DFT results

When NaAu₃ZrTe₄ (space group Ima2, orthorhombic) is calculated with DFT (PBEsol), the ω_max(Γ) of the simulation cell is 232.2 1/cm.
We ran r2SCAN meta-GGA on RhGe (rhodium germanide) (space group P6₃mc, hexagonal) and found that its mean atomic volume is 20.4 Å³ per atom. Measurements on RhGe (Pnma) find a volume of 15.01 Å³/atom (diffraction).
We ran DFT (PBEsol) on ZrWCoSi2 (space group I-4m2) (+1.5% biaxial strain in the (001) plane) and found that its average DOS within approximately ±0.2 eV of the Fermi level is 0.937 states/eV per atom, its near-EF spin polarization is -32.78 %, its highest spin moment of any atom is 0.730 μ_B, its ΔE vs. the undeformed cell is 4.756 meV per atom and its average in-plane stress (tensile positive) is 3.156 GPa.
When Ni₂AuAl (space group F-43m, cubic) is calculated with DFT (PBEsol), the average DOS within approximately ±0.2 eV of the Fermi level is 0.600 states/eV per atom and the average vF is 5.374 10⁵ m/s.